First-principles data

According to r²SCAN, Al₂Ag₃Co₂ [C2/m, No. 12] (-0.8% biaxial strain parallel to (001)) has an a of 8.897 Å, a lattice parameter b of 2.826 Å, a cell parameter along the c axis of 7.922 Å, a crystal density of 8.267 g/cm3, a mean nearest-neighbour distance of 2.515 Å and a shortest Ag–neighbor distance in the first coordination shell of 2.637 Å.
At the GGA-PBEsol level, AlNiPt₂Co₂ [C2/m, No. 12] (uniaxial strain ε = +1.5% along [001]) shows an a of 8.252 Å, a lattice parameter b of 3.659 Å, a cell parameter along the c axis of 5.294 Å, a crystal density of 13.09 g/cm3, a mean nearest-neighbour distance of 2.551 Å and a shortest Al–neighbor distance in the first coordination shell of 2.539 Å.
According to r²SCAN, RhMnTiGe [F-43m, No. 216] has an a of 5.942 Å, a crystal density of 8.813 g/cm3 and a mean nearest-neighbour distance of 2.573 Å.
According to r²SCAN, Mo₂Ti₂HfN₅ [R-3m, No. 166] has an a of 3.053 Å, a cell parameter along the c axis of 37.76 Å, a crystal density of 8.761 g/cm3 and a mean nearest-neighbour distance of 2.155 Å.
At the r²SCAN level, InCuIrTi [F-43m, No. 216] (-0.8% biaxial strain parallel to (111)) shows an a of 6.274 Å, a crystal density of 11.26 g/cm3, a mean nearest-neighbour distance of 2.702 Å, a shortest Cu–neighbor distance in the first coordination shell of 2.704 Å, a longest Cu bond length in the first coordination shell of 2.754 Å and a perpendicular strain ε⊥ along the (111) normal of 0.868 %.
According to r²SCAN, PtNiNb₂ [P2/m, No. 10] (-0.75% biaxial strain parallel to (001)) has an a of 4.889 Å, a lattice parameter b of 2.739 Å, a cell parameter along the c axis of 9.018 Å, a crystal density of 12.09 g/cm3, a mean nearest-neighbour distance of 2.664 Å and a shortest Nb–neighbor distance in the first coordination shell of 2.626 Å.
According to r²SCAN, Y₄Sb₃S [Pmm2, No. 25] (+0.5% biaxial strain parallel to (100)) has an a of 4.245 Å, a lattice parameter b of 7.328 Å, a cell parameter along the c axis of 7.419 Å, a crystal density of 5.418 g/cm3, a mean nearest-neighbour distance of 3.039 Å and a shortest Y–neighbor distance in the first coordination shell of 3.009 Å.
At the r²SCAN level, PdScLiGe [P-43m, No. 215] shows an a of 6.393 Å, a crystal density of 5.870 g/cm3, a mean nearest-neighbour distance of 2.649 Å, a shortest Ge–neighbor distance in the first coordination shell of 2.478 Å and a longest Ge bond length in the first coordination shell of 2.804 Å.
At the r²SCAN level, Ba3SnF2 [Cmcm] (at 1 GPa) shows an a of 10.00 Å, a lattice parameter b of 13.27 Å, a cell parameter along the c axis of 5.806 Å, a crystal density of 4.902 g/cm3, a mean nearest-neighbour distance of 2.777 Å and an average first-shell bond length around the Ba site of 2.596 Å.
At the r²SCAN level, Zn₂HgCd₂Te₅ [R3m, No. 160] (ordering with R3m symmetry, 40% of pairs unlike) shows an a of 4.511 Å, a cell parameter along the c axis of 55.46 Å, a crystal density of 6.087 g/cm3 and a mean nearest-neighbour distance of 2.726 Å.
At the r²SCAN level, ZnAu₅Sr [I-4m2, No. 119] (external pressure of 5 GPa) shows an a of 7.083 Å, a cell parameter along the c axis of 5.263 Å, a crystal density of 14.31 g/cm3, a mean nearest-neighbour distance of 2.775 Å, a shortest Sr–neighbor distance in the first coordination shell of 3.043 Å and a longest Sr bond length in the first coordination shell of 3.285 Å.
According to r²SCAN, Cd₄SeSTe₂ [I-4, No. 82] has an a of 6.288 Å, a cell parameter along the c axis of 12.55 Å, a crystal density of 5.462 g/cm3 and a mean nearest-neighbour distance of 2.648 Å.
According to r²SCAN, Ni₈Cr [I4/mmm, No. 139] has an a of 7.447 Å, a cell parameter along the c axis of 3.492 Å, a crystal density of 8.943 g/cm3 and a mean nearest-neighbour distance of 2.463 Å.
According to r²SCAN, FeRu₂LaO₆ [R3, No. 146] (-1.2% biaxial strain parallel to (0001)) has an a of 5.348 Å, a cell parameter along the c axis of 14.04 Å, a crystal density of 7.062 g/cm3, a mean nearest-neighbour distance of 2.044 Å, a shortest Fe–neighbor distance in the first coordination shell of 2.033 Å and a longest Fe bond length in the first coordination shell of 2.139 Å.
Experimentally, PdTiGe (Pnma) has a = 6.371, b = 3.857, c = 7.537 Å (X-ray diffraction, on the paper's own axes). According to r²SCAN, PdTiGe [Pnma, No. 62] has an a of 6.402 Å, a lattice parameter b of 3.845 Å, a cell parameter along the c axis of 7.555 Å, a crystal density of 8.105 g/cm3, a mean nearest-neighbour distance of 2.524 Å and a minimum Pd–neighbor distance d_min of 2.458 Å.
At the r²SCAN level, Pt₃TcO₆ [Cmmm, No. 65] (-1.5% biaxial strain parallel to (010)) shows an a of 6.643 Å, a lattice parameter b of 9.945 Å, a cell parameter along the c axis of 3.375 Å, a crystal density of 11.61 g/cm3, a mean nearest-neighbour distance of 2.011 Å and a shortest O–neighbor distance in the first coordination shell of 1.971 Å.
At the r²SCAN level, Pb6CdSTe6 [R3m] shows an a of 4.519 Å, a cell parameter along the c axis of 77.36 Å, a crystal density of 7.839 g/cm3, a mean nearest-neighbour distance of 3.166 Å, a shortest Cd–neighbor distance in the first coordination shell of 3.082 Å and a longest Cd bond length in the first coordination shell of 3.086 Å.
According to r²SCAN, W2Si3C5 [Imm2] (+3% uniaxial strain along [010]) (remark: doubtful: the cells may differ in a second way, such as a distortion that only some of them made, so their differences needn't come from the stated change) has an a of 3.045 Å, a cell parameter along the c axis of 4.693 Å, a crystal density of 7.458 g/cm3, a mean nearest-neighbour distance of 1.902 Å, a shortest C–neighbor distance in the first coordination shell of 1.880 Å and a longest C bond length in the first coordination shell of 2.117 Å.
At the r²SCAN level, Pt3Cu2 [R-3m] shows an a of 2.721 Å, a cell parameter along the c axis of 32.67 Å, a crystal density of 16.94 g/cm3, a mean nearest-neighbour distance of 2.630 Å, a shortest Cu–neighbor distance in the first coordination shell of 2.626 Å and a longest Cu bond length in the first coordination shell of 2.721 Å.
According to r²SCAN, Al₅VTi₆ [P2/m, No. 10] has an a of 4.759 Å, a lattice parameter b of 5.816 Å, a cell parameter along the c axis of 6.926 Å, a crystal density of 4.111 g/cm3, a mean nearest-neighbour distance of 2.752 Å and an angle between the a and c axes of the conventional cell of 94.64 °.
At the r²SCAN level, Ni₂AgAsO₆ [R3, No. 146] (non-spin-polarized) shows an a of 4.991 Å, a cell parameter along the c axis of 14.00 Å, a crystal density of 6.533 g/cm3 and a mean nearest-neighbour distance of 1.907 Å.
According to GGA-PBEsol, AlVTi₅C₃ [R3m, No. 160] (uniaxial strain ε = -0.5% along [0001]) has an a of 3.006 Å, a cell parameter along the c axis of 48.18 Å, a crystal density of 4.667 g/cm3, a mean nearest-neighbour distance of 2.229 Å, a shortest Ti–neighbor distance in the first coordination shell of 2.046 Å and a longest Ti bond length in the first coordination shell of 2.166 Å.
Measurements on AlCoMn2 (F-43m) find a = 5.839 Å (polycrystal, powder XRD). According to GGA-PBEsol, inverse Heusler AlCoMn₂ (remark: doubtful) has an a of 5.650 Å, a crystal density of 7.211 g/cm3, a mean nearest-neighbour distance of 2.446 Å, a shortest Mn–neighbor distance in the first coordination shell of 2.446 Å and a longest Mn bond length in the first coordination shell of 2.446 Å.
At the r²SCAN level, Ga₂Co₃Mn [P-3m1, No. 164] shows an a of 4.027 Å, a cell parameter along the c axis of 9.897 Å, a crystal density of 8.871 g/cm3, a mean nearest-neighbour distance of 2.433 Å, a shortest Co–neighbor distance in the first coordination shell of 2.407 Å and a longest Co bond length in the first coordination shell of 2.842 Å.
At the r²SCAN level, Mg4In4Ga [Cm] shows an a of 13.69 Å, a lattice parameter b of 4.322 Å, a cell parameter along the c axis of 9.307 Å, a crystal density of 5.124 g/cm3, a mean nearest-neighbour distance of 3.032 Å and an angle between the a and c axes of the conventional cell of 132.5 °.
According to HSE, a 2D sheet of Sn₃TiSe₈ has an a of 3.758 Å, a lattice parameter b of 13.12 Å, a mean nearest-neighbour distance of 2.646 Å, a distance between the outermost atomic planes of 3.161 Å, a shortest Ti–neighbor distance in the first coordination shell of 2.589 Å and a longest Ti bond length in the first coordination shell of 2.599 Å.
At the r²SCAN level, RhLa₂CaO₆ [R-3, No. 148] (-2.25% biaxial strain parallel to (0001)) shows an a of 5.762 Å, a cell parameter along the c axis of 13.87 Å, a crystal density of 6.455 g/cm3, a mean nearest-neighbour distance of 2.077 Å, a shortest Rh–neighbor distance in the first coordination shell of 1.979 Å and a longest Rh bond length in the first coordination shell of 1.979 Å.
According to GGA-PBEsol, ThBi [R-3m] (-2% uniaxial strain along [0001]) has an a of 3.665 Å, a cell parameter along the c axis of 15.44 Å, a crystal density of 12.23 g/cm3, a mean nearest-neighbour distance of 3.331 Å, a shortest Bi–neighbor distance in the first coordination shell of 3.331 Å and a longest Bi bond length in the first coordination shell of 3.665 Å.
Experimentally, Bi2Ba2O5 (P21/c) has a = 7.341, b = 7.579, c = 6.072 Å (synchrotron X-ray and neutron powder diffraction, on the paper's own axes). According to r²SCAN, Bi₂Ba₂O₅ [P2₁/c, No. 14] (uniaxial strain ε = -0.75% along [010]) has an a of 7.432 Å, a lattice parameter b of 7.485 Å, a cell parameter along the c axis of 6.206 Å, a crystal density of 7.569 g/cm3, a mean nearest-neighbour distance of 2.209 Å and a shortest Ba–neighbor distance in the first coordination shell of 2.570 Å.
At the GGA-PBEsol level, TiNbMn4 [P-3m1] shows an a of 4.717 Å, a cell parameter along the c axis of 7.753 Å, a crystal density of 8.015 g/cm3 and a mean nearest-neighbour distance of 2.456 Å.
According to r2SCAN+rVV10, Ni₂SSe₂ [R-3m, No. 166] (external pressure of 3 GPa) has an a of 3.422 Å, a cell parameter along the c axis of 22.77 Å, a crystal density of 6.631 g/cm3, a mean nearest-neighbour distance of 2.343 Å, a shortest S–neighbor distance in the first coordination shell of 2.422 Å and a longest S bond length in the first coordination shell of 2.422 Å.
At the r²SCAN level, AgCu4In3 [P3m1] shows an a of 3.031 Å, a cell parameter along the c axis of 17.26 Å, a crystal density of 8.539 g/cm3 and a mean nearest-neighbour distance of 2.658 Å.